Computed values

Crystal, Symmetry, System, Functional, Remark, Result, experimental value
Al5P4As, "I-4m2, no. 119", -1.2% uniaxial strain parallel to [100], GFN1-xTB (tight binding), -, total energy per atom referenced to zero strain 0.961 meV per atom; applied uniaxial stress (σ > 0 for tension) -1.211 GPa, -
CaSc2O4, "Fd-3m, no. 227", -, SevenNet-l3i5+D3(BJ) (machine-learned potential), -, vL (polycrystal) 7.370 km/s; S-wave velocity of the polycrystalline material 3.557 km/s; elastic-constant Debye temperature TD 502.3 K, -
HfTiMo6, "Cmmm, no. 65", -, MACE-MPA-0 (machine-learned potential), -, GH 78.82 GPa; modulus of elasticity (Hill average) 212.9 GPa; polycrystalline Poisson's ratio ν (Hill average) 0.351; vL (polycrystal) 5.814 km/s; S-wave velocity of the polycrystalline material 2.788 km/s; elastic-constant Debye temperature TD 367.2 K, -
Fe6MnPdB4, Amm2, -, r2SCAN meta-GGA, -, mean interatomic distance between palladium and its 15 nearest neighbouring atoms 2.578 Å, -
MgAgCl3, "R-3, no. 148", -, DFT-LDA, -, calculated E_gap 2.92 eV, -
Fe2RuAl3, "P4/mmm, no. 123", -, PBEsol+DMFT, -, largest long-lived d-shell local moment in the paramagnetic state 0.690 μB; max. d-shell μ_inst 1.778 μB; quasiparticle mass enhancement factor m*/mb 1.759, -
CdZn4STe4, "I-4, no. 82", -, r2SCAN meta-GGA, -, static dielectric constant ε0 10.7, -
Mn2FeSn, "F-43m, no. 216", -, rMGGAC, doubtful, DOS within ~0.2 eV of EF 0.639 states/eV per atom; average vF 2.672 10⁵ m/s; spin polarization near EF 1.46 %; largest single-site spin moment (m_max) 3.902 μB, -
Mg6Pd2Al, P-3m1, -, WC, -, DOS within ~0.2 eV of EF 0.282 states/eV per atom, -
Cu3SbS4, "P-43m, no. 215", -, DFT (PBEsol), -, atomic volume 19.0 Å3/atom, Cu3SbS4 (I-42m): volume = 19.49 Å³/atom (diffraction)
MnCo2Al, "Fm-3m, no. 225", biaxially strained by +1.6% in the (001) plane, DFT-LDA, -, DOS within ~0.2 eV of EF 0.600 states/eV per atom; average vF 1.516 10⁵ m/s; spin polarization near EF 79.79 %; largest single-site spin moment (m_max) 2.514 μB, -
Cs2Mg4Se3S, "Amm2, no. 38", -, HSE06 hybrid DFT, -, DOS within ~0.2 eV of EF 0.206 states/eV per atom, -
TiCuAl, "P63/mmc, no. 194", -, EAM (force field), doubtful: it relaxed to a cell whose proportions differ from the given one's by over 8%, C44 11.43 GPa; polycrystalline Poisson's ratio ν (Hill average) 0.353; vL (polycrystal) 4.092 km/s; S-wave velocity of the polycrystalline material 1.950 km/s; elastic-constant Debye temperature TD 260.4 K, -
MgCd7SSe7, P3m1, -, DFT (PBEsol), -, bulk elastic modulus 52 GPa, -
Zr2CO, "R-3m, no. 166", -, DFT (PBEsol), -, resistivity ρ at 300 K 14.9 μΩ·cm, -
MnNiPtAl, "F-43m, no. 216", -, MACE-MPA-0 (machine-learned potential), without LO-TO splitting, highest phonon wavenumber at q = 0 (without LO–TO splitting) 285 cm^-1, -
Cs2AcLaSe4, "P2/m, no. 10", -, r2SCAN+SOC, -, enthalpy of formation -2.10 eV/atom, -
Sc3Au, "Pm-3n, no. 223", -, DFT (PBEsol), -, bulk elastic modulus 81 GPa, -
Hf6C2O, "P-31m, no. 162", -, DFT (PBEsol), -, enthalpy of formation -1.04 eV/atom, -
Hf2GaO, "R3m, no. 160", in the Ti2GaO lattice, MACE-MPA-0 (machine-learned potential), -, frequency of the lowest Γ-point optical mode (negative values denote imaginary frequencies) 125.7 cm^-1, -
Mg2Cd2S3Se, "P3m1, no. 156", -, r2SCAN meta-GGA, without LO-TO splitting, highest phonon wavenumber at q = 0 (without LO–TO splitting) 370 cm^-1, -
GaGeO3, "P-31m, no. 162", -2.4% uniaxial strain parallel to [11-20], SevenNet-0 (machine-learned potential), -, atomic volume 13.0 Å3/atom, -
Ni3In2Ag, "P6/mmm, no. 191", -, MACE-MPA-0 (machine-learned potential), -, bulk elastic modulus 94 GPa, -
GaAlS2Se, "Cm, no. 8", "(100) biaxial strain, ε∥ = +1%, ε⊥ = 0", HSE06 hybrid DFT, -, calculated lowest direct bandgap 3.043 eV; total energy per atom referenced to zero strain 1.281 meV per atom; average in-plane stress (tensile positive) 0.856 GPa, -